DFT results

monoclinic La2Ru2CPb2 in C2/m, under 1 GPa pressure by TASK => calculated band gap 0.00 eV
C7H9N in C2/c by PET-MAD-S 1.6+D3(BJ) (machine-learned potential) => cell volume per atom 8.8 Å3/atom; vs expt.: volume 9.41 Å³/atom (150 K, diffraction)
hexagonal Zr4O2SbS in P-6m2, at the lattice parameters of Zr4C2SbS by TM => calculated band gap 0.00 eV
orthorhombic LaZn2GaAl in Imm2, ε_biax = +1% in the (001) plane by MACE-MPA-0 (machine-learned potential) => cell volume per atom 20.3 Å3/atom
tetragonal Sr2LaMn2O7 in I4mm, magnetic moments reversed on every other (110) plane by r2SCAN => theoretical density 5.974 g cm⁻³, nearest-neighbor distance averaged over all atoms 2.090 Å
B2 CoGa, ε_biax = +1.5% in the (111) plane by r2SCAN+rVV10 => electronic DOS in a window of about ±0.2 eV centered on the Fermi energy 0.634 states/eV per atom, Fermi-surface average of vF 2.586 10⁵ m/s, strain energy Es 6.490 meV per atom, ⟨σ∥⟩ (tension positive) 5.938 GPa
Sn3Nb2SSe9 in P3m1 by r2SCAN+rVV10 => cell volume per atom 24.3 Å3/atom
orthorhombic B2NP in Pmma by rev-vdW-DF2 => cell volume per atom 12.1 Å3/atom
rhombohedral Sc2In2AlN5 in R-3m, R-3m-ordered, unlike-pair fraction 25% by MACE-MPA-0 (machine-learned potential) => elastic stiffness constant C44 91.96 GPa, maximum zone-centre phonon frequency ω_max of the modelled cell 599.0 cm^-1, total energy with respect to the R-3m configuration with 0% unlike-atom pairs 8.473 meV per atom, VRH Poisson's ratio 0.268, isotropic aggregate VP 7.396 km s⁻¹, transverse sound velocity vt of the polycrystalline aggregate 4.166 km s⁻¹
tetragonal Mn2Co4AlGe in P4/mmm, +3% uniaxial strain parallel to [001] by PBEsol => electronic DOS in a window of about ±0.2 eV centered on the Fermi energy 0.420 states/eV per atom, spin polarisation in the vicinity of the Fermi level 92.81 %, largest atomic spin magnetic moment 2.732 μB, strain energy Es 5.185 meV per atom, uniaxial stress σ (positive in tension) 4.782 GPa
monoclinic Sc4PAsBi2 in P2/m, P2/m-ordered, unlike-pair fraction 46% by LDA => electronic DOS in a window of about ±0.4 eV centered on the Fermi energy 0.340 states/eV per atom
monoclinic W2Ru7Co3 in Pm by SevenNet-0 (machine-learned potential) (remark: without LO-TO splitting) => highest Γ-point phonon frequency 273 cm^-1